Computed values

monoclinic Mg3B2CrO8 (space group Pc); PBE+U; largest single-site spin moment (m_max) 2.230 Bohr magnetons
Os (space group P63/mmc); LDA; average volume per atom 14 Å³ per atom; vs observed: volume = 13.98 Å³/atom (diffraction)
trigonal Li3LaBi2 intermetallic (space group P-3m1), biaxially strained by +2% in the (0001) plane; PET-OMat-S (machine-learned potential); lowest optical phonon frequency at Γ (imaginary shown as negative) 58.12 1/cm
orthorhombic Ta3NbC4 (tantalum niobium carbide) (space group Cmmm); MACE-MPA-0 (machine-learned potential); compression modulus 373 GPa
cubic Cs4SeS4 (space group P-43m); PBEsol; average volume per atom 37 Å³ per atom
Zn2SnTe3 (space group P3m1); rev-vdW-DF2; density 5.218 g/cc; mean nearest-neighbor separation 2.722 Å; unit-cell edge length a 4.354 Å; c lattice constant 12.26 Å; mean bond length between the Sn site and its 4 nearest neighbours 3.127 Å
Li3N (space group P6/mmm), +1% biaxial strain in the (0001) plane; GW (G₀W₀@PBE); calculated lowest direct band-gap energy E_dir 1.995 eV
PdCoOS (space group R3m), -1.2% uniaxial strain along [0001]; PBEsol; mean lateral strain ε_lat 0.519 %
Cu2O (space group Pn-3m); PET-MAD-S 1.6 (machine-learned potential); lowest optical phonon frequency at Γ (imaginary shown as negative) 64.62 1/cm
Al4SbAs3 (space group P-43m), -1.5% uniaxial strain along [001]; CHGNet 0.3.0+D3(BJ) (machine-learned potential); strain energy 0.164 meV atom⁻¹; uniaxial normal stress (compression negative) -0.092 GPa
trigonal MgGe2ZrO5 (space group P3m1), biaxially strained by -0.75% in the (0001) plane; r²SCAN+rVV10; directional harmonic mean hole mass ⟨1/mh*⟩⁻¹ 4.378 m_e; strain energy 1.522 meV atom⁻¹; average of the two in-plane principal stresses (tension taken as positive) -2.167 GPa
rhombohedral NaLiTaNbO6 (space group R3); PBE; electron effective mass 1.39 m_e
rhombohedral NaTiS2 (sodium titanium sulfide) (space group R-3m); LDA; DOS within ~0.2 eV of EF 0.579 states/eV per atom; average vF 3.271 10⁵ m/s
Ni2Cu3Al3 (space group C2/m), +3% biaxial strain in the (010) plane; r²SCAN+rVV10; DOS within ~0.2 eV of EF 0.322 states/eV per atom
HgZn3S4 (space group P-4m2), +1.2% biaxial strain in the (001) plane; PBEsol; ε⊥ (normal to the (001) plane) -1.538 %
Cs2PbSe3 (space group C2/m), on the lattice of Cs2SnSe3; LDA (remark: doubtful); electron effective mass 1.41 m_e
hexagonal YFe3GaBi intermetallic (space group P-6m2), +1.5% [1-100] uniaxial strain; PBEsol; mean lateral strain ε_lat -0.348 %
tetragonal Ta2SnTiO8 (tantalum tin titanium oxide) (space group I-42m); r²SCAN+rVV10; heat of formation -2.7 eV atom⁻¹
trigonal Sn2GeSe3 (space group P-3m1), biaxially strained by +3% in the (10-10) plane; r²SCAN+rVV10; calculated Eg 0.0 eV
orthorhombic TaWAs2 (tantalum tungsten arsenide) (space group Pmm2); BLYP; DOS within ~0.2 eV of EF 0.410 states/eV per atom; average vF 4.351 10⁵ m/s
Ge3SiO8 (space group P2), -1% biaxial strain in the (001) plane; GLLB-SC (remark: doubtful); directional harmonic mean hole mass ⟨1/mh*⟩⁻¹ 1.105 m_e
Ca3Au8 (space group Im-3m); LDA (remark: doubtful: it includes the strain energy of another functional's geometry); heat of formation -0.5 eV atom⁻¹
Na2BiSbO4 (space group P1); LAK (remark: doubtful: it includes the strain energy of another functional's geometry); heat of formation -1.6 eV atom⁻¹
rhombohedral Pd2Co3 intermetallic (space group R-3m), biaxially strained by -0.8% in the (001) plane; PBEsol; magnetic moment per atom 1.2 μB per atom
TaVN2 (space group P-6), +2% biaxial strain in the (0001) plane, other dimensions held; PET-OMAD-S (machine-learned potential); strain energy 18.19 meV atom⁻¹; average of the two in-plane principal stresses (tension taken as positive) 13.62 GPa
rhombohedral LaY4N5 (lanthanum yttrium nitride) (space group R-3m); r2SCAN; electron effective mass 0.21 m_e
Ti3Se5S, ultrathin sheet; r2SCAN; electron work function 5.5 eV
tetragonal HfZr3O8 (hafnium zirconium oxide) (space group P-42m); RPBE; ε∞ (isotropic average) 5.403; n∞ (orientational average) 2.324; birefringence n∥ − n⊥ relative to the optic axis -0.118
orthorhombic La3VO6 (lanthanum vanadium oxide) (space group Cmc2_1); r2SCAN; calculated gap between occupied and unoccupied bands at the sampled k-points (may overestimate the band gap, reported as 0 below 0.1 eV) 1.02 eV
tetragonal Sr2AlTaO6 (strontium aluminum tantalum oxide) (space group P4/mmm), +1% [100] uniaxial strain; PET-MAD-S 1.6 (machine-learned potential); average volume per atom 12 Å³ per atom
alpha-GaAsO4 (space group P3_121), biaxially strained by +1% in the (0001) plane; PBE; electron effective mass 0.45 m_e
monoclinic MgZn3S4 (magnesium zinc sulfide) (space group Pm), ordered, space group Pm, 42% unlike pairs; PBEsol; average volume per atom 20 Å³ per atom